* orthorhombic Ta2NbW3 (Cmmm, No. 65), under biaxial strain of -1% in the (001) plane: r2SCAN meta-GGA volume per atom 16.7 Å³ per atom
* cubic TiMg (Pm-3m, No. 221): DFT (PBEsol) volume per atom 18.4 Å³ per atom
* trigonal Hf2S2SeTe (P3m1, No. 156): r2SCAN+D3(BJ) volume per atom 24.8 Å³ per atom
* BaHg2As2 (I4/mmm), -1.2% uniaxial strain along [110]: DFT (PBEsol) volume per atom 25.3 Å³ per atom
* monoclinic RhCo4Ni (Cm, No. 8), under biaxial strain of +2% in the (001) plane: DFT (PBE) volume per atom 11.8 Å³ per atom
* monoclinic Hf2Zr2S7Se (Cm, No. 8): r2SCAN meta-GGA volume per atom 23.8 Å³ per atom
* hexagonal silicon carbide (SiC) (P63mc, No. 186): Vashishta (force field) volume per atom 10.3 Å³ per atom; vs expt.: SiC (R3m): volume 10.33 Å³/atom (diffraction)
* HfPtSi (Pnma): r2SCAN meta-GGA volume per atom 16.0 Å³ per atom; vs expt.: volume 15.91 Å³/atom (diffraction)
* L10 NiFe, at p = 10 GPa: DFT (PBE) volume per atom 10.8 Å³ per atom; vs expt.: NiFe (P4/mmm) at ambient pressure: volume 11.49 Å³/atom (diffraction)
* monoclinic In2GeSiO7 (Cm, No. 8), under biaxial strain of +1% in the (010) plane: SevenNet-l3i5 (machine-learned potential) volume per atom 13.0 Å³ per atom
* trigonal Cd3Se2Te (P-3m1, No. 164): DFT (PBEsol) volume per atom 23.9 Å³ per atom
* trigonal MoFeP2 (P-3m1, No. 164): DFT (PBE) volume per atom 13.2 Å³ per atom
* orthorhombic Sn2Cd2Se3Te (Pmmm, No. 47), under biaxial strain of +0.75% in the (001) plane: PET-OMAD-S (machine-learned potential) volume per atom 25.6 Å³ per atom
* wurtzite cadmium sulfide (P63mc, No. 186), under biaxial strain of -1.2% in the (11-20) plane: CHGNet 0.3.0 (machine-learned potential) volume per atom 26.1 Å³ per atom; vs expt.: unstrained CdS (P63mc): volume 25.12 Å³/atom (diffraction)
* WC (P63mc): DFT (PBE) volume per atom 12.7 Å³ per atom; vs expt.: WC (P-6m2): volume 10.38 Å³/atom (diffraction)
* TaWMo2P4 (Pmm2), +0.8% biaxial strain in the (001) plane: DFT (PBE) volume per atom 15.1 Å³ per atom